Simulation summary

VTa2NbO8 (space group Imm2) / r²SCAN / magnetic moment: 0.3 μB/atom
cubic perovskite BaRuO3 (space group Pm-3m) / PBE / magnetic moment: 0.4 μB/atom; vs experiment: saturation moment per atom 0.16 μB (3C cubic perovskite)
CrNi3 (space group R-3m), -3.6% equibiaxial strain in (0001), other strain components zero / PBE / magnetic moment: 0.3 μB/atom
MnFe6Pt (space group P4/mmm), under uniaxial strain of +0.5% in the [110] direction / PBEsol / magnetic moment: 2.2 μB/atom
CsRbFe4As4 (space group C2/m), FM ordering / PBEsol / magnetic moment: 0.3 μB/atom
FeNbO4 (space group F222) / HSE06 / magnetic moment: 0.0 μB/atom
NiPtAu2 (space group P-6m2) / r²SCAN / magnetic moment: 0.2 μB/atom
CdCuV2O7 (space group C2) / r²SCAN / magnetic moment: 0.1 μB/atom
CoPd (space group P-6m2), fixed CoCu cell / PW91 / magnetic moment: 1.1 μB/atom; vs experiment: unstrained CoPd (Fm-3m): saturation moment per atom 1.16 μB (extrapolated to 0 K and infinite field, magnetic induction)
PrN (space group Fm-3m), ε_biax = +1% in the (001) plane / HSE06 (remark: doubtful: the cells may be in different spin or electronic states, so their differences needn't come from the stated change) / magnetic moment: 1.0 μB/atom
HfVO4 (space group P4/mmm), P = 9 GPa / PBEsol / magnetic moment: 0.2 μB/atom
Sr2SnRuO6 (space group I4/m) / WC / magnetic moment: 0.2 μB/atom
La2MnIrO6 (space group P21/c) / r²SCAN / magnetic moment: 0.4 μB/atom
NiPt (space group R-3m), under uniaxial strain of +1.2% in the [0001] direction / PBEsol / magnetic moment: 0.5 μB/atom; vs experiment: unstrained NiPt (disordered, Fm-3m): saturation moment per atom 0.25 μB (disordered, vibrating sample magnetometer)
V2RuFe (space group P4/mmm) / r²SCAN / magnetic moment: 0.3 μB/atom
Pt3Fe3Co2 (space group P-4m2), fixed Mn3Fe3Co2 cell / PBEsol / magnetic moment: 1.3 μB/atom
cubic K2ReBr6, ε_biax = +1% in the (111) plane / HSE06@PBE (remark: not the ground state) / magnetic moment: 0.3 μB/atom
Ni2TlF6 (space group P42/mnm) / r²SCAN / magnetic moment: 0.0 μB/atom
ilmenite-type CoTiO3 / r²SCAN / magnetic moment: 0.6 μB/atom
ScMn6Sn6 (space group P6/mmm) / PBE / magnetic moment: 1.0 μB/atom
La2RuAlO6 (space group I4/m) / PBE / magnetic moment: 0.1 μB/atom
GaVS2Se2 (space group P2/m), +5.4% shear deformation between [010] and [100] / PBE+D3(BJ) / magnetic moment: 0.1 μB/atom
Ca2FeP2O8 (space group C2/m) / r²SCAN / magnetic moment: 0.0 μB/atom
spinel V3O4, ε_biax = +2.4% in the (001) plane / HSE06 / magnetic moment: 1.0 μB/atom
thiospinel MnCr2S4, fixed HgCr2S4 cell / PBE (remark: doubtful) / magnetic moment: 1.6 μB/atom; vs experiment: unstrained MnCr2S4 (spinel, Fd-3m): saturation moment per atom 0.171 μB (1.5 K, extrapolated to zero field, magnetization)
Mn3Sn (space group P63/mmc), FM ordering / r²SCAN / magnetic moment: 2.2 μB/atom
MnFePtAl (space group F-43m) / PBEsol / magnetic moment: 1.0 μB/atom
KMgNiO6I (space group P312), ε_biax = +1.2% in the (0001) plane / PBEsol / magnetic moment: 0.2 μB/atom
B2 MnPd, under uniaxial strain of +2% in the [001] direction / PBEsol / magnetic moment: 0.0 μB/atom
MgNi2O4 (space group Fddd) / SCAN (remark: not the ground state) / magnetic moment: 0.0 μB/atom
SrFe5O8 (space group P4/m) / PBE+U / magnetic moment: 0.0 μB/atom
MgCr2O4 (space group I41/amd) / r²SCAN / magnetic moment: 0.0 μB/atom